Calculated properties

formula, symmetry, case, experiment, theory, remark, result
Cd3S2Te, "P3m1, #156", -3% (0001) biaxial strain, -, DFT-HSE06, -, computed smallest direct gap 0.349 eV
ordered PbS0.5Se0.5, "Fd-3m, #227", -, -, DFT (LDA), -, electron effective mass 0.13 electron masses
MgTiO3, "P4mm, #99", at a pressure of 5 GPa, MgTiO3 (R-3) at ambient pressure: volume = 10.25 Å³/atom (diffraction), PBE+U, -, volume 12.1 Å³ per atom
In2AlAs2Sb, "P3m1, #156", -, -, DFT-PBE, -, volume 29.8 Å³ per atom
ordered In0.5GaAl0.5O3, "Cm, #8", +0.8% (001) biaxial strain, -, DFT-PBE, doubtful, hole mass (harmonic mean over directions) 1.845 m_e
delta′-Ti2N, -, -, volume = 12.58 Å³/atom (diffraction), GFN1-xTB (tight binding), -, volume 12.3 Å³ per atom
cubic K2SnCl6, "Fm-3m, #225", -, -, WC, doubtful: it includes the strain energy of another functional's geometry, energy relative to the P4/mnc structure 5.17 meV/atom
Co6ZnGeC2, P4/mmm, -, -, DFT (LDA), -, formation energy -0.13 eV per atom
InAl2N3, "P-3m1, #164", -, -, DFT-HSE06, -, computed smallest direct gap 2.754 eV
Mg2Ge3O8, P63mc, -, -, DFT-PBE, -, electron effective mass 0.31 electron masses
ordered BiSbS1.5Te1.5, "R3m, #160", "(001) biaxial strain, ε∥ = +3%, ε⊥ = 0", -, SevenNet-0+D3(BJ) (machine-learned potential), -, "energy relative to the unstrained cell 15.54 meV/atom; mean in-plane stress, positive in tension 2.724 GPa"
zinc-blende InP, "F-43m, #216", "[110] axis strained by -1.5%, remaining dimensions unchanged", "unstrained InP (zinc blende (B3), F-43m): highest zone-centre phonon = 306.9 cm⁻¹ (confocal micro-Raman)", DFT-PBE, without LO-TO splitting, highest zone-center phonon 297 cm⁻¹
Sc3InN4, Pm-3m, "-2.4% biaxial strain in the (001) plane, other dimensions held", -, DFT-PBE, without LO-TO splitting, highest zone-center phonon 572 cm⁻¹
hcp Ni, "P63/mmc, #194", -, Ni (phase not stated): bulk modulus = 186 GPa (measurement temperature between 1 and 300 K), DFT-PBE, -, bulk modulus 196 GPa
B2 CoFe, Pm-3m, -2.4% biaxial strain in the (001) plane, unstrained CoFe (Pm-3m): volume = 11.66 Å³/atom (diffraction), DFT-PBEsol, -, volume 10.8 Å³ per atom
ordered Ge0.125Sn0.875, "P-43m, #215", -0.8% [110] uniaxial strain, -, DFT-PBEsol, -, "density of states within about 0.2 eV of the Fermi level 0.076 states/eV per atom; energy relative to the unstrained cell 0.465 meV/atom; uniaxial stress, positive in tension -0.482 GPa"